PET-MAD-S 1.6 (machine-learned potential) gives ordered Ge₀.₂₅Si₀.₇₅ [#12] a volume of 20.8 Å³/atom.

PBEsol gives PbHfO3 [Amm2] a volume of 14.1 Å³/atom. Measurements on PbHfO3 (Pbam) find a volume of 14.10 Å³/atom (100 K, diffraction).

PET-OMat-S (machine-learned potential) predicts that ordered TiGe₀.₅Si₁.₅ [#5] has a volume of 14.6 Å³/atom.

PET-OMat-S (machine-learned potential) gives CaFeCoP₂ [#119] a volume of 14.4 Å³/atom.

MACE-MPA-0 (machine-learned potential) gives ZnCd₃S₃Se [#38] a volume of 25.6 Å³/atom.

RPBE predicts that ordered Na₀.₅K₀.₅H [#123] has a volume of 20.3 Å³/atom.

PET-OMAD-S (machine-learned potential) predicts that Pb₄CdTe₅ [#87] has a volume of 32.1 Å³/atom.

PBE gives ordered Sn₀.₃Ge₀.₄Si₀.₃ [#8] a volume of 26.2 Å³/atom.

PBEsol gives Mg₂GeSiN₄ [#7] a volume of 11.2 Å³/atom.

PET-MAD-S 1.6 (machine-learned potential) predicts that BiYO₃ [#156] has a volume of 14.4 Å³/atom.

MACE-MPA-0+D3(BJ) (machine-learned potential) predicts that orthorhombic silicon monophosphide has a volume of 19.9 Å³/atom. Experiment gives it a volume of 20.64 Å³/atom (293 K, diffraction).

PBEsol predicts that Co₃Ni₃Sn₄Te₃S [#8] has a volume of 17.9 Å³/atom.

PBEsol predicts that La₄MnFe₃Si₄ [#121] has a volume of 19.3 Å³/atom.

MACE-MPA-0 (machine-learned potential) predicts that Ti₄TaNbMoAl₉ [#47] has a volume of 16.0 Å³/atom.

PBEsol predicts that Tl3AsSe3 [R3m] has a volume of 27.8 Å³/atom. In experiments on Tl3AsSe3 (R3m), the volume is 28.50 Å³/atom (diffraction).

PBEsol gives SnSi₂O₆ [#5] a volume of 14.2 Å³/atom.

r2SCAN+D3(BJ) predicts that D023 zirconium trialuminide has a volume of 16.9 Å³/atom. In the lab, it shows a volume of 17.26 Å³/atom (diffraction).

PET-OMat-S (machine-learned potential) predicts that CuAl3 [C2/m] has a volume of 15.0 Å³/atom.

MACE-MPA-0+D3(BJ) (machine-learned potential) gives Li₂BiNbO₆ [#38] a volume of 14.9 Å³/atom.

r2SCAN predicts that ScInAl₂O₆ [#146] has a volume of 10.0 Å³/atom.

PBE predicts that GeSc₂Te₄ [#119] has a volume of 29.2 Å³/atom.

PBE+D3(BJ) predicts that ZnPS₃ [#12] has a volume of 19.3 Å³/atom.

PBEsol predicts that double perovskite Cs₂AgInF₆ [#225] has a volume of 18.3 Å³/atom.

PET-OMat-S (machine-learned potential) predicts that Na₃LiScNbN₄ [#6] has a volume of 16.2 Å³/atom.

LDA gives Zn₂SiGeN₄ [#7] a volume of 10.5 Å³/atom.

BLYP gives Ti2SiGe3 [P2/c] a volume of 16.9 Å³/atom.

PET-OMAD-S (machine-learned potential) predicts that B19 TiPt [#51] has a volume of 15.1 Å³/atom. In experiments on TiPt (Pm-3m), the volume is 16.26 Å³/atom (diffraction).

PBEsol gives SnPbSi₃Ge₅ [#1] a volume of 24.2 Å³/atom.

PBE predicts that hexagonal vanadium diboride has a volume of 7.8 Å³/atom. Experiment gives it a volume of 7.93 Å³/atom (295 K, diffraction).

Stillinger-Weber (force field) gives ordered Hg₀.₅Cd₀.₅Te [#115] a volume of 33.8 Å³/atom.

SevenNet-0 (machine-learned potential) gives ordered Sn₀.₅Ge₀.₅O₂ [#31] a volume of 11.1 Å³/atom.

MACE-MPA-0+D3(BJ) (machine-learned potential) predicts that BiSbS₃ [#12] has a volume of 24.4 Å³/atom.